First-principles data

Task: estimate the PBE result for YLuTa2O8 (C2).
Answer: directionally averaged hole effective mass (harmonic mean) 1.855 mₑ

Task: estimate the PBE0@PBE result for Sn2Ge2SeS2Te (Pm) (+1.6% [001] uniaxial strain).
Answer: computed Eg 1.3 eV

Task: estimate the PBEsol result for Pd2Ag (Cmcm) (at 8 GPa) (remark: doubtful).
Answer: lattice constant b 11.67 Å

Task: estimate the r²SCAN result for an atomically thin sheet of GeSb2S4 (in the GeSb2Se4 lattice) (remark: doubtful).
Answer: electron work function 5.3 eV

Q: What does PBEsol give for ordered Hf0.5Ti0.5O2 (Pmmn) (external pressure of 8 GPa)?
A: The average volume per atom is 10 Å^3/atom.

Q: What does LDA+U give for Mg4SnSiO8 (I-4)?
A: The computed Eg is 2.7 eV.

Q: What does PBEsol give for OsSe2 (Pa-3)?
A: The average volume per atom is 17 Å^3/atom.
When it is measured, the volume is 17.52 Å³/atom (diffraction).

Q: What does PBEsol give for Al2NP (P-4m2)?
A: The lowest optical-branch frequency at the BZ center (negative for an imaginary mode) is 203.6 1/cm.